| Formula | Symmetry | measured | Method | Remark | Calculated electronic band gap [eV] |
|---|---|---|---|---|---|
| cesium lithium mercury bromide (CsLiHg2Br6) | P-1, no. 2 | - | DD-RSH-CAM with spin-orbit coupling | - | 4.2 |
| scandium tantalum cobalt boride (ScTa2Co5B2) | P4/mbm, no. 127 | - | r2SCAN | - | 0.0 |
| ordered PbTe0.5Se0.5 | R-3m, no. 166 | PbTe0.5Se0.5 (alloy, Fm-3m): band gap 0.3 eV (300 K, optical gap) | HSE06 | - | 0.9 |
| ordered Sr0.5Ca0.5F2 | I4_1/amd, no. 141 | - | HSE06 | - | 9.2 |
| barium lead copper oxide (BaPbCu4O4) | P2/c, no. 13 | - | HSE06 | - | 2.4 |
| radium titanium oxide (Ra2TiO4) | C2/m, no. 12 | - | HSE06 | - | 5.0 |
| LuTaO4 | P21 | - | r2SCANh | - | 5.0 |
| lithium manganese vanadium fluoride (LiMnVF6) | P4_2nm, no. 102 | - | r2SCAN | - | 1.1 |
| Tb2CuGe4O12 | P-1 | - | r2SCAN | 4f levels left out | 2.0 |
| AgMnCl3 | Cmc21 | - | HSE06 | - | 3.7 |
| TeBr2 | P2_1/c, no. 14 | - | HSE06 | - | 1.4 |
| rubidium tin iodide (Rb2SnI6) | P4/mnc, no. 128 | - | r2SCAN+rVV10 | - | 0.9 |
| GeRuO4 | I4_1md, no. 109 | - | r2SCAN | - | 0.5 |
| chalcopyrite LiAlTe2 | - | - | HSE06 | - | 3.1 |
| BaReO4Br | Pmn2_1, no. 31 | - | HSE06 | - | 3.8 |
| intermetallic RaMn2Bi2 | Pnma, no. 62 | - | r2SCAN | - | 0.9 |
| K2ZnSiTe4 | C222, no. 21 | - | HSE06 | - | 1.1 |
| lithium lutetium telluride (LiLuTe2) | P-3m1, no. 164 | - | HSE06 | - | 1.7 |
| lithium zinc aluminum fluoride (LiZnAlF6) | P-31c, no. 163 | - | r2SCAN | - | 6.8 |
| Au2ZnAl | P-3m1 | - | PBE | - | 0.0 |
| Rb2ZrBr6 | Fm-3m | - | evGW0 | - | 5.5 |
| Pb(PF6)F | P-1, no. 2 | - | r2SCAN+rVV10 | - | 6.2 |
| NaLi2GaP2 | Pmc21 | - | HSE06 | - | 1.4 |
| GeH3Br | Cmc2_1, no. 36 | - | HSE06 | - | 5.3 |